Simulation summary

Within DFT (PBE), the (110) facet of ordered Al0.5Ga0.5As in P4/mmm, tetragonal (10.7 Å thin film) is found to have an electron work function of 4.70 eV.
Within DFT (PBEsol), the (001) facet of MnTe2 (manganese ditelluride) in Pa-3, cubic (12.6 Å thin film) is found to have an electron work function of 4.50 eV.
ordered SrSe0.5S0.5 in P4/mmm, tetragonal was studied in PET-OMat-S+D3(BJ) (machine-learned potential), where its average volume per atom equals 28.5 Å^3/atom.
Within DFT (PBE), neutral V_Pb (next to 4 C) in Pb4C3Ge in P-4m2, tetragonal (32-atom cell, μ_i = μ_i(pure element)) (remark: doubtful: it includes the strain energy of another functional's geometry) is found to have a defect formation energy of 3.39 eV.
Within PBE+D3(BJ), tetradymite-type Bi2Se2Te is found to have an average volume per atom of 29.8 Å^3/atom. In experiments on it, the volume is 29.43 Å³/atom (diffraction).
Sn6SiGeO16 in Immm was studied in DFT-LDA, where its hole effective mass m_h* harmonically averaged over directions equals 1.559 mₑ and its energy of mixing ΔE_mix (reference states: Sn3GeO8 and Sn3SiO8, both in space group Cmmm) equals 2.103 meV/atom.
The (10-10) facet of Ga5AlN6 in P31m, trigonal (14.4 Å thin film) was studied in PW91, where its electron affinity χ equals 3.85 eV.
Li4Zn4Sb3P in P-43m, cubic was studied in PET-MAD-S 1.6 (machine-learned potential), where its VRH shear modulus G equals 34.43 GPa, its modulus of elasticity (Hill average) equals 83.16 GPa, its frequency of the highest optical mode at Γ in the computed cell equals 354.6 1/cm, its energy of mixing ΔE_mix (reference states: LiZnP and LiZnSb, both in space group F-43m) equals 27.28 meV/atom, its isotropic Poisson ratio (VRH) equals 0.207 and its isotropic aggregate V_P equals 4.398 km s⁻¹.
The (11-20) facet of ilmenite sodium antimonate (8.0 Å thin film) was studied in HSE06 hybrid DFT, where its electron affinity χ equals 4.48 eV.
Within HSE06 hybrid DFT, the (101) facet of paratellurite (tellurium dioxide) (8.1 Å thin film) is found to have a computed energy band gap of 3.47 eV. Measurements on bulk TeO2 (α, P41212) find an optical gap of 3.75 eV.
Neutral V_Sn (site 1 of 2) in ordered Ge0.25Sn0.75O2 in P2/m, monoclinic (48-atom simulation cell) was studied in DFT-LDA (remark: doubtful: the moment doesn't fit the electron count, so bands are partly filled on this k-mesh), where its total spin moment per cell equals 3.869 μB and its largest atomic spin magnetic moment equals 0.501 μB.
Within DFT-LDA, Sn_P (site 4 of 7) in Ga3Al4P7 in R3m, rhombohedral (14.3% Sn substitution) (remark: doubtful) is found to have a total spin moment per cell of 0.304 μB and a largest atomic spin magnetic moment of 0.178 μB.
Within r2SCAN meta-GGA, Y2TaNbO8 in C2, monoclinic is found to have a conduction-band effective mass of 3.10 mₑ.
The (010) facet of GaAl4AsSb4 in P1, triclinic (8.7 Å thin film) was studied in r2SCAN meta-GGA, where its surface energy equals 0.65 J m⁻².
Within DFT (PBE), a neutral Si vacancy in B20 CoSi in P213 (32-atom cell) (remark: doubtful: the moment doesn't fit the electron count, so bands are partly filled on this k-mesh) is found to have a total spin moment per cell of 3.554 μB and a largest atomic spin magnetic moment of 0.356 μB.
The (100) facet of LiBeP in P4/nmm, tetragonal (9.0 Å thin film) was studied in DFT (PBE), where its electron affinity χ equals 3.11 eV.